DFT results

| crystal | symmetry | system | method | remark | result | expt. |
|---|---|---|---|---|---|---|
| PtSi | No. 225 | - | r²SCAN | - | average volume per atom 15.8 Å³ per atom | PtSi (Pnma): volume 14.79 Å³/atom (diffraction) |
| In₂GaAsSb₂ | No. 44 | +2.4% biaxial strain in the (010) plane | r²SCAN | - | average volume per atom 31.8 Å³ per atom | - |
| C15 TaV₂ | - | +2% uniaxial strain along [001] | MACE-MPA-0 (machine-learned potential) | - | minimum optical phonon frequency ω_min at the Γ point (imaginary modes negative) 127.4 cm⁻¹ | - |
| SnPtSSe₃ | - | atomically thin sheet | GGA-PBE | - | electron effective mass 0.49 m_0 | - |
| NaNiVO₄ | No. 63 | - | GGA-PBEsol | doubtful | net magnetic moment μ 0.29 Bohr magnetons per atom | - |
| Al₄TeSeS₂ | No. 156 | +1.5% biaxial strain in the (0001) plane | HSE | - | computed minimum direct band gap 1.965 eV | - |
| In₂PAs | No. 216 | - | GGA-PBEsol | doubtful: the gap is so narrow that the bands may be crossed or inverted | computed energy gap 0.03 eV | - |
| EuCuZn₄ | No. 65 | - | PBE+U | - | net magnetic moment μ 1.20 Bohr magnetons per atom | - |
| hexagonal K₃Sb | - | at 1.5 GPa | r²SCAN | - | computed minimum direct band gap 0.990 eV | K3Sb (α, P63/mmc) at ambient pressure: band gap 1.1 eV |
| NbMo | Pm-3m | - | vdW-DF-cx | - | bulk elastic modulus 235 GPa | - |
| L12 PtNi₃ | No. 221 | on the lattice of PtCu3 | GGA-PBEsol | - | DOS near E_F (about ±0.2 eV) 1.723 states/eV per atom; average electron speed at the Fermi level 2.441 10⁵ m/s; DOS spin polarization near E_F -72.79 %; maximum spin magnetic moment on a single atom 0.799 Bohr magnetons | - |
| Ge₁₁Si | No. 156 | - | GFN1-xTB (tight binding) | - | C44 27.67 GPa | - |
| TiTaRu₂ | No. 225 | at 6 GPa | GGA-PBE | - | average volume per atom 14.9 Å³ per atom | - |
| Nb₆InSn | No. 200 | - | GGA-PBEsol | doubtful: the k-mesh, or the interpolation on it, may be too coarse | DOS near E_F (about ±0.2 eV) 1.549 states/eV per atom | - |
| CaCd₂Sb₂ | No. 164 | on the lattice of CaMn2Sb2 | GGA-PBE | - | computed minimum direct band gap 0.693 eV | - |
| KBiHfTiO₆ | No. 216 | - | GGA-PBEsol | doubtful | hole conductivity effective mass (directional harmonic mean) 1.470 m_0 | - |
| Pb₂HfZrO₆ | No. 225 | - | SevenNet-l3i5 (machine-learned potential) | - | E_f -2.46 eV atom⁻¹ | - |
| Ag₂BiSb | No. 187 | - | GGA-PBEsol | - | E_f 0.07 eV atom⁻¹ | - |
| Rb3NbO8 | I-42m | -1.5% biaxial strain in the (100) plane, other dimensions held | r²SCAN | - | ⟨d_NN⟩ 1.859 Å; minimum first-shell coordination distance d_min of O 1.495 Å; longest center-to-vertex distance in the O coordination polyhedron 1.495 Å | - |
| In4GaBi5 | R3m | - | GGA-PBE | - | ρ_calc 6.719 g/cc; ⟨d_NN⟩ 2.914 Å; a-axis length 4.792 Å; lattice parameter c 58.69 Å; average Bi-site bond length (4 nearest neighbors) 2.935 Å | - |
| KNaCo₄Se₄ | No. 12 | +0.75% biaxial strain in the (001) plane | GGA-PBE | - | net magnetic moment μ 0.42 Bohr magnetons per atom | - |
| Hf₄S₅Te₃ | No. 8 | - | PET-OMat-S (machine-learned potential) | - | E_f -1.27 eV atom⁻¹ | - |
| NbP | I41md | +1.5% biaxial strain in the (100) plane | PET-MAD-S 1.6 (machine-learned potential) | without LO-TO splitting | highest optical phonon frequency at Γ 351 cm⁻¹ | unstrained NbP (non-centrosymmetric body-centred tetragonal (NbAs type), I41md): highest zone-centre phonon 389.2 cm⁻¹ (single crystal, 300 K, polarized micro-Raman) |
| Ag2VO3 | P21/c | - | PBE+U | - | net magnetic moment μ 0.17 Bohr magnetons per atom | - |